Within DFT-PBE, Sc$_{2}$Ru$_{3}$Pd$_{3}$C$_{2}$ (space group P-4m2) (fixed Sc$_{2}$Ru$_{3}$Ni$_{3}$C$_{2}$ cell) is found to have a N(E) within ~0.2 eV of E$_{F}$ of 0.443 states/eV per atom. Within optB88-vdW, gamma-P$_{3}$N$_{5}$ ([001] axis strained by -3.6%, remaining dimensions unchanged) is found to have an elastic strain energy of 7.991 meV/atom and a stress along the uniaxial loading direction (positive for tension) of -7.952 GPa. Within PBEsol+SOC, a nanosheet of WSe$_{2}$ is found to have a conduction-band effective mass of 0.39 m_e. HfTi$_{2}$Ni$_{3}$Sn$_{3}$ (space group Imm2) ([001] axis strained uniaxially by +1.6%) was studied in DFT-PBE, where its a equals 4.232 Å, its unit cell dimension b equals 12.69 Å, its unit-cell edge length c equals 6.110 Å, its density equals 8.163 g/cm^3, its avg. NN distance r$_{NN}$ equals 2.577 Å and its minimum first-shell coordination distance d$_{min}$ of Ni equals 2.559 Å. ordered NaTa$_{0.5}$Nb$_{0.5}$O$_{3}$ (space group P4/mmm) (-4.5% biaxial strain in (001), no Poisson relaxation) was studied in PBE0@PBE, where its calculated VBM–CBM gap equals 4.47 eV. TiPt$_{2}$PdSi$_{4}$ (space group Pm) (-4.5% biaxial strain parallel to (001)) was studied in TPSS, where its N(E) within ~0.2 eV of E$_{F}$ equals 0.563 states/eV per atom. barium cobalt molybdenum oxide (Ba2CoMoO6) (space group Fm-3m, no. 225) was studied in HSEsol (remark: not the ground state), where its highest spin magnetic moment among all atomic sites equals 2.715 μB. Experiment gives it an ordered moment of 2 μB (for Co, 4 K, neutron diffraction). Within r2SCAN+rVV10, Mg$_{2}$Co$_{3}$O$_{5}$ (space group Imm2) is found to have a highest spin magnetic moment among all atomic sites of 2.602 μB.